Simulation summary

We ran PBEsol on a (110)-oriented AlMoTi$_2$ surface (Fm$\bar{3}$m) (slab thickness = 8.9 Å) and found that its density of states within about 0.2 eV of the Fermi level is 1.034 states/eV per atom.

We ran LAK on Cu$_2$LiS$_4$V (P$\bar{4}$2m) (remark: doubtful) and found that its electron effective mass is 3.34 electron masses.

When substitutional Sb on the Ta site (SbTa) in N$_2$TaW (Pmm2) (sublattice concentration 1/8) is calculated with r2SCAN (remark: doubtful: it includes the strain energy of another functional's geometry), the substitution energy is 5.58 eV.

We ran PBEsol on the (010) surface of AlCu (P21/m) (4.1 Å film) (remark: doubtful) and found that its density of states within about 0.2 eV of the Fermi level is 0.406 states/eV per atom.

We ran PBEsol on BaO$_6$SnSrTi (Pmmm) and found that its mean distance from Sr to its 12 nearest neighbours is 2.824 Å.

We ran RPBE on bcc Fe (Im-3m) and found that its magnetic moment is 2.24 μB per atom. As measured, Fe (Im-3m) has a saturation moment per atom of 2.2 μB (bcc).

When an ultrathin sheet of ordered InSe$_{0.5}$S$_{0.5}$ (R3m) (layer count 1) is calculated with r2SCAN+D3(BJ), the electron effective mass is 0.23 electron masses.

We ran PBE on substitutional Pt on the Rh site (PtRh) in RhRu$_4$ (P6$_3$/mmc) (25% Pt doping) and found that its density of states within about 0.4 eV of the Fermi level is 0.981 states/eV per atom.

When the neutral N vacancy (VN) in H$_3$Mg$_3$N (Pm$\bar{3}$m) (supercell of 56 atoms) is calculated with PBE (remark: doubtful: a missing or small moment may come from starting with too little spin, or none), the net spin moment of the cell is 0.000 μB and the largest spin moment on one atom is 0.000 μB.

We ran r2SCAN on Os (osmium) (P6$_3$/mmc) and found that its density of states within about 0.4 eV of the Fermi level is 0.562 states/eV per atom.

When a sheet of BiSbTa2Se8 is calculated with r2SCAN, the work function is 5.64 eV.

We ran PBEsol on the (100) surface of MnP-type PdSi (Pnma) (11.1 Å film) and found that its surface energy is 1.81 J/m².

When TiB (titanium monoboride) (Pnma) is calculated with PBEsol, the volume is 10.4 Å³ per atom. As measured, it has a volume of 10.67 Å³/atom (diffraction).

When AsIn$_4$O$_{10}$P (P1) is calculated with MACE-MPA-0 (machine-learned potential), the volume is 13.6 Å³ per atom.

When substitutional Hg on the Ga site (HgGa) in ordered In$_{0.5}$Ga$_{0.5}$Se (P6$_3$mc) ((0001)-oriented, in-plane biaxial strain of -1.5%, 1 of 8 sites doped) is calculated with r2SCAN+rVV10 (remark: doubtful: the moment doesn't fit the electron count, so bands are partly filled on this k-mesh), the net spin moment of the cell is 0.556 μB and the largest spin moment on one atom is 0.032 μB.

When a (11$\bar{2}$0)-oriented ordered PbS$_{0.5}$Se$_{0.5}$ surface (R$\bar{3}$m) (slab thickness = 8.6 Å) is calculated with optB88-vdW, the calculated band gap is 1.27 eV. In experiments on bulk PbS0.5Se0.5 (alloy, Fm-3m), the band gap is 0.33 eV (300 K).

When AlAsINa (Fmmm) is calculated with LDA (remark: doubtful: it includes the strain energy of another functional's geometry), the formation energy is -0.58 eV per atom.

We ran LDA on CGe$_3$ (P3m1) and found that its density of states within about 0.4 eV of the Fermi level is 0.201 states/eV per atom.

When Ga substituting for Zn (site 2 of 5) in Zn5S3Se2 (R3m) (6.67% Ga) is calculated with PBEsol, the lattice constant a is 3.884 Å, the lattice constant c is 47.64 Å, the mean distance from the doped site to its 4 nearest neighbours is 2.499 Å and the change in volume per atom is 1.382 %.

When an ultrathin sheet of ordered Hf$_{0.4}$Zr$_{0.6}$S$_2$ (C2/m) (layer count 1) is calculated with PET-OMAD-S+D3(BJ) (machine-learned potential), the cleavage energy is 0.67 J/m².

When a (11$\bar{2}$0)-oriented wurtzite indium antimonide surface (slab thickness = 11.7 Å) is calculated with HSE06, the ionization energy is 5.05 eV. Measurements on InSb (F-43m) find an ionisation energy of 4.8 eV (photoemission threshold).

We ran revPBE on a (001)-oriented fcc cobalt surface (slab thickness = 8.7 Å) and found that its work function is 4.23 eV. In experiments on Co (fcc, Fm-3m), the work function is 5 eV.

When Cd$_2$HgSe$_3$ (P3m1) is calculated with PET-OMat-S (machine-learned potential), the formation energy is -0.48 eV per atom.

When a neutral Nb interstitial in Nb2C (Pnma) (24-atom cell) is calculated with PBEsol, the largest shift of a host atom is 2.468 Å.